tetragonal Mn4NiAl5 (P4/mmm), (100) plane strained biaxially by +2% by r2SCAN → volume 13.5 Å³ per atom
triclinic AlPS2Se2 (P1) by LDA (remark: doubtful) → hole mass (harmonic mean over directions) 0.821 m_e
tetragonal Zr4GaSi (I422) by optPBE-vdW → density of states within about 0.2 eV of the Fermi level 0.786 states/eV per atom
orthorhombic NiFe3O6 (Cmmm) by r2SCAN (remark: not the ground state; doubtful) → spin polarisation near the Fermi level -97.94 %, largest spin moment on one atom 2.613 μB
MgZrF6 (P4/mmm), P4/mmm order with 33% unlike pairs by HISS → calculated band gap 2.82 eV
orthorhombic Ir6GaAl5 (Cmmm) by SevenNet-0 (machine-learned potential) → formation energy -0.86 eV per atom
Li2RhGa (F-43m), -1.2% biaxial strain in the (001) plane by HSE12s → volume 13.0 Å³ per atom [measured: unstrained Li2RhGa (F-43m): volume 13.72 Å³/atom (diffraction)]
monoclinic ordered ZnGa0.5Al0.5 (C2/m), (001) plane strained biaxially by -2.4% by HSE06 (remark: doubtful: the k-mesh, or the interpolation on it, may be too coarse) → density of states within about 0.2 eV of the Fermi level 0.257 states/eV per atom, mean Fermi velocity 15.25 10⁵ m/s
YGa (Cmcm), +2% uniaxial strain along [100], other dimensions held by r2SCAN → density of states within about 0.2 eV of the Fermi level 0.728 states/eV per atom, mean Fermi velocity 3.121 10⁵ m/s, energy relative to the unstrained cell 3.557 meV/atom, uniaxial stress, positive in tension 2.317 GPa
rhombohedral SnB2VO6 (R-3) by PBEsol → volume 10.7 Å³ per atom
Sc3FeO6 (Cmc21), spins ferromagnetic by HSE06 → net magnetic moment 0.50 μB per atom
tetragonal HfZr4C4P (I4/mmm) by PBEsol → density of states within about 0.2 eV of the Fermi level 0.207 states/eV per atom
monoclinic W2Mo2P5As3 (Cm) by r2SCAN → shortest distance from As to its first shell of neighbours 2.261 Å, longest distance from As to its first shell of neighbours 2.613 Å
monoclinic Ir3Ni4 (C2/m) by PBEsol+DMFT → largest lasting moment of a d shell in the paramagnet 0.147 μB, largest instantaneous moment of a d shell 1.058 μB, mass enhancement of the quasiparticles 1.335
hexagonal ZrWCrC (P-6m2) by r2SCAN → density 10.29 g/cm³, mean distance to the nearest neighbour 2.267 Å, lattice constant a 2.955 Å, lattice constant c 14.48 Å, mean distance from the W site to its 12 nearest neighbours 2.944 Å
orthorhombic Sc2LiAgS4 (Ima2) by r2SCAN → mean electron effective mass 0.71 electron masses
rhombohedral InGaAl5P7 (R3m) by PBEsol → elastic constant C13 44.97 GPa, elastic constant C33 161.4 GPa, elastic constant C44 38.45 GPa, Poisson's ratio (Hill average) 0.275, Vickers hardness (empirical estimate) 6.638 GPa, longitudinal speed of sound in a polycrystal 6.854 km/s
tetragonal CsLaSn2O6 (P4/mmm), uniaxial strain ∥ [001]: -1.5%, transverse dimensions constant by PBEsol → mean electron effective mass 0.19 electron masses
tetragonal RhPt8 (I4/mmm) by PBEsol → density of states within about 0.2 eV of the Fermi level 1.837 states/eV per atom, shear modulus (Hill average) 78.39 GPa, Young's modulus (Hill average) 215.7 GPa, elastic constant C11 400.9 GPa, elastic constant C12 219.9 GPa, elastic constant C13 248.6 GPa
monoclinic Ru7Al3 (C2/m) by r2SCAN → formation energy -0.24 eV per atom
monoclinic Sc4ZrSe (C2/c) by r2SCAN → formation energy -0.48 eV per atom
trigonal RaMgSbH (P3m1), lattice fixed to that of RaMgAsH by r2SCAN → bulk modulus 60 GPa
orthorhombic Ca2Ir2Al (Immm) by PBEsol → formation energy -0.57 eV per atom
hexagonal Ti3Sn (P63/mmc), lattice fixed to that of Hf3Sn by PBEsol → density of states within about 0.2 eV of the Fermi level 1.443 states/eV per atom